Computed values

AlB7P8 (Imm2) was studied in PBE+D3(BJ), where its crystal density equals 2.256 g cm⁻³, its average nearest-neighbor distance equals 1.881 Å, its length of lattice vector a equals 3.270 Å, its b-axis lattice constant equals 27.38 Å, its lattice constant c equals 5.763 Å and its d_avg (P site to first-shell neighbours) equals 1.884 Å.
Mn3RhN (Pm-3m) (+1.2% biaxial strain in the (001) plane) was studied in PBEsol (remark: doubtful), where its crystal density equals 9.030 g cm⁻³, its average nearest-neighbor distance equals 2.012 Å, its d_min(Mn–first shell) equals 1.842 Å, its longest Mn bond length in the first coordination shell equals 1.875 Å and its out-of-plane strain normal to (001) equals -0.598 %.
Li2FeP2Te6 (P312) was studied in PBEsol, where its crystal density equals 5.386 g cm⁻³, its average nearest-neighbor distance equals 2.538 Å, its length of lattice vector a equals 6.722 Å, its lattice constant c equals 7.069 Å and its d_avg (Te site to first-shell neighbours) equals 2.510 Å.
In the lab, EuCo2P2 (I4/mmm) shows a = 3.76, c = 11.337 Å (ThCr2Si2-type tetragonal, 300 K, powder XRD). EuCo2P2 (I4/mmm) was studied in PBEsol, where its crystal density equals 7.880 g cm⁻³, its average nearest-neighbor distance equals 2.369 Å, its length of lattice vector a equals 3.806 Å, its lattice constant c equals 9.654 Å and its mean bond length between the Eu site and its 22 nearest neighbours equals 3.216 Å.
Within PBE, Hg2ZnS2Se (P3m1) is found to have a crystal density of 6.533 g cm⁻³, an average nearest-neighbor distance of 2.519 Å, a length of lattice vector a of 4.157 Å and a mean bond length between the Hg site and its 4 nearest neighbours of 2.609 Å.
Pb3SnO (Pm-3m) was studied in PBE, where its crystal density equals 9.523 g cm⁻³, its average nearest-neighbor distance equals 2.756 Å, its length of lattice vector a equals 5.090 Å and its mean bond length between the Pb site and its 2 nearest neighbours equals 2.545 Å.
ScBN2 (R3m) was studied in PBEsol, where its crystal density equals 3.561 g cm⁻³, its average nearest-neighbor distance equals 1.698 Å, its length of lattice vector a equals 2.969 Å, its lattice constant c equals 15.36 Å and its mean bond length between the Sc site and its 4 nearest neighbours equals 2.009 Å.
Within PBE, RbNaTa2O6 (P4/mmm) is found to have a crystal density of 7.217 g cm⁻³, an average nearest-neighbor distance of 2.166 Å, a length of lattice vector a of 4.025 Å, a lattice constant c of 8.043 Å and a mean bond length between the Rb site and its 12 nearest neighbours of 2.882 Å.
Within r²SCAN, ordered Sn2.5Ge0.5C2 (Imm2) is found to have a crystal density of 6.534 g cm⁻³, an average nearest-neighbor distance of 2.238 Å, a length of lattice vector a of 3.694 Å, a b-axis lattice constant of 18.72 Å, a lattice constant c of 5.250 Å and a d_avg (Sn site to first-shell neighbours) of 2.222 Å.
Pb2ZrHfO6 (P4/mmm) was studied in LDA, where its crystal density equals 9.426 g cm⁻³, its average nearest-neighbor distance equals 2.212 Å, its length of lattice vector a equals 4.095 Å, its lattice constant c equals 8.193 Å and its mean bond length between the Hf site and its 6 nearest neighbours equals 2.043 Å.
Al4PAs2Sb (Aem2) was studied in PBEsol, where its crystal density equals 3.594 g cm⁻³, its average nearest-neighbor distance equals 2.451 Å, its length of lattice vector a equals 8.138 Å, its b-axis lattice constant equals 8.131 Å and its lattice constant c equals 11.47 Å.
In experiments on RuAl2 (Fddd), the density is 6.206 g/cm³ (X-ray). RuAl2 (P-3m1) was studied in PBEsol, where its crystal density equals 5.843 g cm⁻³, its average nearest-neighbor distance equals 2.539 Å, its length of lattice vector a equals 2.856 Å, its lattice constant c equals 6.235 Å and its mean bond length between the Ru site and its 6 nearest neighbours equals 2.539 Å.